Li$_{4}$Ge$_{3}$O$_{8}$ (P4$_{1}$32), ISPIN = 1 | r²SCAN+U | volume: 9.1 Å³/atom
ordered Cs$_{0.5}$Li$_{0.5}$F (Fd-3m) | HSE06 | volume: 18.1 Å³/atom; vs experiment: Cs0.5Li0.5F (C2/c): volume 17.88 Å³/atom (diffraction)
AcBC$_{2}$N$_{2}$ (P2$_{1}$/m) | r²SCAN | volume: 13.8 Å³/atom
ZrNiS$_{2}$ (C2/m) | r²SCAN+rVV10 | volume: 16.9 Å³/atom
Zn$_{5}$Ni$_{3}$Co$_{2}$ (Cmmm) | r²SCAN | volume: 11.8 Å³/atom
La2PtP2 (P63/mmc) | r²SCAN | volume: 23.8 Å³/atom
YFe4Ge2 (Pnnm) | r²SCAN | volume: 15.1 Å³/atom
PbScO$_{4}$B (Pnma), ISPIN = 1 | r²SCAN | volume: 13.6 Å³/atom